Simulation summary

Within PET-OMAD-S (machine-learned potential), ordered Hg₀.₄Zn₀.₆S₀.₈Se₀.₂ in R3m is found to have a lowest optical phonon at the zone centre (negative if imaginary) of 24.16 cm⁻¹. Zn₄Mg₂SSe₅ in P3m1 (+1.6% biaxial strain in the (0001) plane, other dimensions held) was studied in PW91, where its energy relative to the unstrained cell equals 4.317 meV/atom and its mean in-plane stress, positive in tension equals 1.870 GPa. Within GGA-PBEsol, MoSiC₂ in P3m1 (+0.75% biaxial strain in the (0001) plane) is found to have a density of states within about 0.2 eV of the Fermi level of 0.439 states/eV per atom. ordered Ba₀.₅Sr₀.₅MoO₃ in P4/mmm was studied in GGA-PBEsol, where its volume equals 12.7 Å³/atom. Within PET-OMat-S (machine-learned potential), Li₇VO₆ (lithium vanadium oxide) in R3 (remark: without LO-TO splitting) is found to have a highest zone-center phonon frequency of 684 cm-1. ordered SnS₀.₅Se₀.₅ in Pmn2₁ was studied in r2SCAN+rVV10, where its lowest optical phonon at the zone centre (negative if imaginary) equals 37.21 cm⁻¹. Within DFT-LDA, ordered AgI₀.₇₅Cl₀.₂₅ in Pm3̄m is found to have a formation energy of -0.39 eV/atom. When CdCsCl3 (P63/mmc) is measured, the optical gap is 4.75 eV (optical absorption). cubic CdCsCl₃ in Pm3̄m was studied in optB88-vdW, where its calculated band gap equals 1.68 eV. Within GGA-PBEsol, RuMoSi4 in P4/mmm is found to have a density of 5.771 g/cm³, a mean distance to the nearest neighbour of 2.474 Å, a lattice constant a of 3.528 Å, a lattice constant c of 7.152 Å and a mean distance from the Mo site to its 8 nearest neighbours of 2.570 Å. Within GGA-PBEsol, the Li-Rh-Sc compound LiRhSc₂ in Fm3̄m is found to have a bulk modulus of 93 GPa. Within GGA-PBEsol, HfVO₄ (hafnium vanadium oxide) in Pc (-2% biaxial strain in the (001) plane) is found to have a lattice constant a of 4.792 Å, a lattice constant b of 4.755 Å, a lattice constant c of 5.380 Å, a density of 7.996 g/cm³, a mean distance to the nearest neighbour of 1.880 Å and a shortest distance from V to its first shell of neighbours of 1.802 Å. Within GGA-PBEsol, Sr2AlTaO6 in P4/mmm (-1% biaxial strain in the (001) plane) (remark: doubtful) is found to have a mean electron effective mass of 0.39 m_e. Within GGA-PBEsol, ordered In₀.₅Ga₀.₅Se₀.₅Te₀.₅ in Pbcm is found to have a density of 6.164 g/cm³, a mean distance to the nearest neighbour of 2.707 Å, a lattice constant a of 8.043 Å, a lattice constant b of 8.065 Å and a lattice constant c of 6.496 Å. Within PBE+D3(BJ), HfPtSe4 in C2/m is found to have a density of 8.398 g/cm³, a mean distance to the nearest neighbour of 2.575 Å, a lattice constant a of 13.20 Å, a lattice constant b of 3.713 Å, a lattice constant c of 6.119 Å and a β of the conventional cell of 114.6 °. Within GGA-PBEsol, CSi9 in R3m is found to have a volume of 18.1 Å³/atom. Within GGA-PBE, CdPbSSe in Cm is found to have a formation energy of -0.50 eV/atom. When unstrained Te (P3121) is measured, the volume is 33.99 Å³/atom (diffraction). trigonal Te in P3₁21 (+1% biaxial strain in the (10-10) plane) was studied in SevenNet-0+D3(BJ) (machine-learned potential) (remark: doubtful), where its volume equals 31.0 Å³/atom. Within PET-OMat-S (machine-learned potential), Pt₆PbSb (platinum lead antimonide) in P4/mmm is found to have a volume of 17.3 Å³/atom. Within HSE06@PBE, a sheet of MgIn₂Se₄ (magnesium indium selenide) is found to have an electron affinity of 4.19 eV. Within WC, ordered NbW₀.₅Mo₀.₅ in Pmm2 (at 8 GPa) is found to have a density of states within about 0.2 eV of the Fermi level of 0.561 states/eV per atom. Within WC, ordered Ga₀.₅Al₀.₅N in P4/mmm is found to have a volume of 8.9 Å³/atom. rutile VO₂ in P4₂/mnm was studied in PBE+rVV10L, where its net magnetic moment equals 0.33 μB/atom. Within GGA-PBEsol, HfNbP2 in P-6m2 is found to have a lattice constant a of 3.579 Å, a lattice constant c of 12.01 Å, a density of 8.307 g/cm³ and a mean distance to the nearest neighbour of 2.516 Å. NbSnS₄ (niobium tin sulfide) in P6̄m2 was studied in rVV10, where its lowest optical phonon at the zone centre (negative if imaginary) equals -58.78 cm⁻¹.